DFT results

Compound; Space group; Case; measured; Theory; Remark; Result
RaZnPF; P4/nmm; (100) surface plane, 8.3 Å film; -; PBEsol; -; electron affinity 2.60 eV
InGa2N2As; P3m1; -; -; PBEsol; -; lowest optical phonon at the zone centre (negative if imaginary) 56.54 cm⁻¹
L12 Fe3Ga; Pm-3m; -; -; r2SCAN; -; "density of states within about 0.4 eV of the Fermi level 0.461 states/eV per atom; spin polarisation near the Fermi level -45.45 %; shear modulus (Hill average) 60.97 GPa; Young's modulus (Hill average) 163.4 GPa; elastic constant C11 194.2 GPa; elastic constant C12 158.6 GPa"
Y6Ag6Al15Ge; P1; -; -; PBEsol; -; density of states within about 0.4 eV of the Fermi level 0.380 states/eV per atom
MnCo2Sn; P4/mmm; -; MnCo2Sn (L2_1, Fm-3m): ordered moment 4 μB (for Mn); WC; -; "density of states within about 0.4 eV of the Fermi level 0.577 states/eV per atom; spin polarisation near the Fermi level 28.71 %; largest spin moment on one atom 3.118 μB"
NbV5Mo2; I4/mmm; Va_V (q = 0) center (next to 8 V), 32-atom cell, from the pure elements; -; r2SCAN+SOC; -; formation energy 3.06 eV
Tl5Br3I2; C2/m; neutral Br vacancy (6-fold site), 30-atom cell; -; r2SCAN; doubtful: the moment doesn't fit the electron count, so bands are partly filled on this k-mesh; "net spin moment of the cell 0.746 μB; largest spin moment on one atom 0.030 μB"
Zr6Al2P; P-62m; v_Zr (q = 0) center (11-fold site), 27-atom cell; -; HISS+SOC; -; density of states within about 0.4 eV of the Fermi level 0.581 states/eV per atom
H4CuBO4Cl; P4/n; v_Cu (q = 0) center, 44-atom cell; -; r2SCAN; -; "mean outward shift of the defect site's first shell of neighbours -0.128 Å; largest shift of a host atom 1.012 Å"
USbTe; P4/nmm; -; volume 28.15 Å³/atom (diffraction); MACE-MPA-0 (machine-learned potential); -; volume 28.0 Å³/atom
Fe2Co5Pt; R3m; -; -; PBEsol; -; "density of states within about 0.4 eV of the Fermi level 1.163 states/eV per atom; spin polarisation near the Fermi level -49.15 %; largest spin moment on one atom 2.526 μB"
Al2GaB3N6; P31m; (10-10) surface, 8.6 Å film; -; r2SCAN; -; surface energy 1.01 J/m2